compound; symmetry; system; functional; remark; result; measured
α-LiGaO2; R-3m, rhombohedral; uniaxial strain ε = -1% along [0001]; GW (G0W0 from PBE); -; calculated smallest direct gap 6.306 eV; unstrained LiGaO2 (Pna21): band gap = 5.2 eV
antifluorite Li2Te; Fm-3m, cubic; under 0.5 GPa pressure; GW (G0W0 from PBE); -; calculated band gap 3.72 eV; -
HfZrTiN3; P-6m2; -0.5% biaxial strain in the (0001) plane; GGA-PBE; -; "lattice constant a 3.089 Å; lattice constant c 16.11 Å; density 8.976 g/cm³; mean distance to the nearest neighbour 2.217 Å; shortest distance from Ti to its first shell of neighbours 2.185 Å; longest distance from Ti to its first shell of neighbours 2.191 Å"; -
hexagonal close-packed W; -; -; PW91; -; "density of states within about 0.2 eV of the Fermi level 1.019 states/eV per atom; mean Fermi velocity 5.121 10⁵ m/s"; -
low cristobalite (SiO2); -; -; GGA-PBEsol; -; energy relative to the I-4m2 structure -25.22 meV/atom; -
IrAgCd4In2; R3m, rhombohedral; -; r²SCAN; -; density of states within about 0.2 eV of the Fermi level 0.320 states/eV per atom; -
In2AsP; P-4m2; -; PET-OMat-S+D3(BJ) (machine-learned potential); -; lowest optical phonon at the zone centre (negative if imaginary) 55.17 cm⁻¹; -
PbVGe2; P4/mmm, tetragonal; -; r²SCAN; doubtful: it includes the strain energy of another functional's geometry; formation energy 0.49 eV per atom; -
cubic KTaO3; -; -; GGA-PBEsol; -; highest zone-centre vibration of the computed cell 919.5 cm⁻¹; -
Ba3Sr2Cr5O15; Cmmm; -; PBE+U; -; formation energy -2.53 eV per atom; -
LuNbO4; P21, monoclinic; -; PBEsol+U; doubtful; hole mass (harmonic mean over directions) 1.968 m_e; -
NaLaRu2O6; P4/mmm, tetragonal; -; r²SCAN; -; "density of states within about 0.2 eV of the Fermi level 0.279 states/eV per atom; spin polarisation near the Fermi level -45.59 %; largest spin moment on one atom 1.384 μB"; -
GeSi3; P3m1, trigonal; uniaxial strain ε = -1.6% along [0001]; GGA-PBEsol; -; lowest optical phonon at the zone centre (negative if imaginary) 73.35 cm⁻¹; -
ScGaAl2O6; Cm; -; RPBE; -; electron effective mass 0.47 electron masses; -
willemite-II Si3N4; I-43d; -; PET-OMAD-S (machine-learned potential); without LO-TO splitting; highest zone-center phonon 911 cm⁻¹; Si3N4 (P63/m): highest zone-centre phonon = 1047 cm⁻¹ (Raman)
LaIn2N3; P-3m1, trigonal; using the LaSc2N3 cell parameters; GGA-PBEsol; -; bulk modulus 210 GPa; -
Mg3FeF8; Cmmm, orthorhombic; -; GGA-PBEsol; -; bulk modulus 103 GPa; -
Mg2ZnO3; P-3m1, trigonal; -1% equibiaxial strain in (0001); PBE0@PBE; doubtful: the step to a band edge, which was taken from another method's bands, may not hold here; calculated band gap 4.83 eV; -
K5NaSe3; P-62m, hexagonal; -; GGA-PBE; -; hole mass (harmonic mean over directions) 1.580 m_e; -
α-Ti; -; uniaxial strain ε = +1.5% along [11-20]; GGA-PBEsol; -; "lattice constant c 4.559 Å; density 4.756 g/cm³; mean distance to the nearest neighbour 2.826 Å; shortest distance from Ti to its first shell of neighbours 2.826 Å; longest distance from Ti to its first shell of neighbours 2.940 Å; mean transverse strain -0.501 %"; "unstrained Ti (hcp (A3), P63/mmc): a = 2.95, c = 4.7 Å; unstrained Ti (hex, P63/mmc): density = 4.51 g/cm³"
KFeSe2; C2/c, monoclinic; +2% equibiaxial strain in (001); PBEsol+U; -; magnetic moment 0.00 μB per atom; -
rhombohedral KNbO3; R3m; +1.6% biaxial strain in the (0001) plane, other dimensions held; GW (G0W0 from PBE); -; calculated smallest direct gap 5.105 eV; -
δ-WC; -; -1.5% equibiaxial strain in (0001); GGA-PBE; -; "density of states within about 0.2 eV of the Fermi level 0.132 states/eV per atom; energy relative to the unstrained cell 13.48 meV/atom; mean in-plane stress, positive in tension -13.87 GPa"; -
CdCuF4; P4/mmm, tetragonal; -; r²SCAN; not the ground state; magnetic moment 0.00 μB per atom; -
In3GaP4; I-43m, cubic; -; r²SCAN; -; density of states within about 0.2 eV of the Fermi level 0.296 states/eV per atom; -
CrCl3; -; sheet, on the lattice of CrBr3; GGA-PBE; -; lowest optical phonon at the zone centre (negative if imaginary) 91.37 cm⁻¹; -
GaP; R-3m, rhombohedral; -0.75% equibiaxial strain in (0001); GGA-PBE; -; "energy relative to the unstrained cell 1.245 meV/atom; mean in-plane stress, positive in tension -1.292 GPa"; -
LaLuAl2O6; R3, rhombohedral; -0.5% equibiaxial strain in (0001); GGA-PBE; -; calculated band gap 5.10 eV; -
W4S7Se; P3m1, trigonal; under 1 GPa pressure; SevenNet-0+D3(BJ) (machine-learned potential); -; volume 17.4 Å³ per atom; -
Pb2HfTiO6; Pmm2; -; GGA-PBE; -; formation energy -2.45 eV per atom; -
cubic perovskite RbPbBr3; -; -; GGA-PBEsol; -; formation energy -1.33 eV per atom; -
cubic perovskite LaAlO3; -; -; SevenNet-l3i5 (machine-learned potential); -; "shear modulus (Hill average) 113.3 GPa; Young's modulus (Hill average) 285.1 GPa; elastic constant C11 306.2 GPa; elastic constant C12 141.5 GPa; elastic constant C44 140.4 GPa; Poisson's ratio (Hill average) 0.258"; -